Calculated properties

We ran HSE06 on Cs2K2HgS2 in P3m1, no. 156 and found that its calculated direct gap Eg^dir is 2.09 eV.
When Ga2Te2Se in Cc is calculated with r²SCAN+rVV10, the mass density is 5.36 g/cm^3, the energy relative to the most stable decomposition products is 9 meV/atom and the E_coh per atom is 3.24 eV atom⁻¹.
We ran HSE06 on SiBr2Cl4 in C2 and found that its calculated direct gap Eg^dir is 2.02 eV.
Experimentally, CsPbF3 (R3c) has a volume of 21.84 Å³/atom (diffraction). We ran r²SCAN on CsPbF3 (cesium lead trifluoride) in R3c, no. 161 and found that its volume per atom is 22 Å³ per atom.
We ran phonons alone in PBEsol, at 300 K on TaC (tantalum monocarbide) in P6_3/mmc, no. 194 and found that its electron mean free path at 300 K is 8.5 nm.
When TmMgZn4 in F-43m, no. 216 is calculated with r²SCAN (remark: 4f moments left out), the net magnetic moment μ is 0.0 μB/atom.
When Tl3BS3 in P21/m is calculated with r²SCAN, the mh* along the heaviest direction is 2.26 mₑ, the separation ΔE between the top valence band and the next lower band at the hole band edge is 0.58 eV, the smallest vertical gap to the next band up among states near the conduction band edge is 0.25 eV, the minimum energy spacing between the highest and second-highest valence bands near the band edge is 0.35 eV and the average effective mass of the heavier carrier is 0.65 mₑ.
We ran r²SCAN on Ca2Pd2NH in Pmmm, no. 47 and found that its mass density is 5.32 g/cm^3, its energy relative to the most stable decomposition products is 167 meV/atom, its E_coh per atom is 3.90 eV atom⁻¹ and its DOS at the Fermi level is 0.31 per eV per atom.
We ran vdW-DF3-opt2 on Y2CF2 in R-3m, no. 166 and found that its volume per atom is 16 Å³ per atom.
We ran r²SCAN on Zr2SeS2 in Cc, no. 9 and found that its formation energy is -1.7 eV atom⁻¹.
We ran r²SCAN on matlockite-type SrClF in P4/nmm and found that its net magnetic moment μ is 0.0 μB/atom.
In experiments on Sr(N3)2 (Fddd), the formation enthalpy is 7.2 kJ/mol, or 0.0107 eV/atom (298 K). When Sr(N3)2 (strontium azide) in Fddd, no. 70 (compare: mixture) is calculated with LDA, the V_LDA is 13.79 Å³ per atom and the formation energy in the local density approximation is -0.477 eV atom⁻¹.
We ran the Bethe-Salpeter equation (on r²SCAN's bands) on Rb2CeBr6 in Fm-3m, no. 225 and found that its Eb^BSE (lowest singlet exciton) is 1.367 eV, its E(first bright exciton) − E(S1) is 274 meV, its total oscillator strength f_tot of the first bright exciton is 0.23 per nm³ and its exciton singlet–triplet splitting is 1.7 meV.
We ran r²SCAN+U on Li3FeF6 (lithium hexafluoroferrate(III)) in R3, no. 146 and found that its E_nonpolar − E_polar is 8.2 meV/atom and its polarisation switching energy barrier Eb is 24.4 meV/atom.
We ran rev-vdW-DF2 on HfBiH in P4/nmm, no. 129 and found that its mass density is 11.66 g/cm^3, its energy relative to the most stable decomposition products is 24 meV/atom and its DOS at the Fermi level is 0.31 per eV per atom.
We ran r²SCAN on CsTa(PO4)2 in P2_1/m, no. 11 and found that its mass density is 4.06 g/cm^3, its energy relative to the most stable decomposition products is 19 meV/atom and its E_coh per atom is 5.85 eV atom⁻¹.